Calculated properties

We ran DFT (LDA) on SnPbMg (space group Fmmm) (remark: without LO-TO splitting) and found that its top zone-centre optical mode is 302 1/cm.

When Ca2SbPS6 (space group Fm-3m) is calculated with DFT-PBE, the N(E) within ~0.2 eV of EF is 0.475 states/eV per atom.

When Al4PN3 (space group P-43m) is calculated with DFT-PBEsol, the Hill shear modulus is 82.86 GPa, the VRH Young's modulus is 211.1 GPa, the C11 is 224.6 GPa, the C12 is 120.7 GPa, the C44 is 113.3 GPa and the νH is 0.274.

Measurements on TiO2 (P42/mnm) find a volume of 10.38 Å³/atom (diffraction). We ran DFT (r2SCAN) on fluorite TiO2 (space group Fm-3m) and found that its average volume per atom is 9.2 Å³/atom.

When WZrTe8 (space group P422) ((001) biaxial strain, ε = +3.6%) is calculated with DFT-PBEsol, the average volume per atom is 30.3 Å³/atom.

We ran r2SCAN+rVV10 on β-quartz SiO2 (remark: doubtful) and found that its mh* (harmonic average over directions) is 2.971 m₀.

When CdYRbN2 (space group P222) ((100) biaxial strain, ε = +2.4%) is calculated with PBE0@PBE, the calculated minimum vertical band gap is 1.740 eV.

When Mg4Se3Te (space group P3m1) (uniaxial [1-100] strain of +0.8%) is calculated with DFT-PBEsol, the total energy per atom referenced to zero strain is 0.208 meV atom⁻¹ and the tension-positive uniaxial stress is 0.310 GPa.